DFT results

Crystal  Symmetry  Theory  Bulk modulus in the Reuss approximation at room temperature calculated with the PBEsol functional [GPa]  lab value
tetragonal lanthanum dicarbide  #139  PBEsol, Reuss's bound at 300 K  93.7  bulk modulus = 76.3 GPa (tetragonal CaC2-type, 300 K, synchrotron powder XRD in diamond anvil cell)
tetragonal YCoC  #131  PBEsol, Reuss's bound at 300 K  139.9  -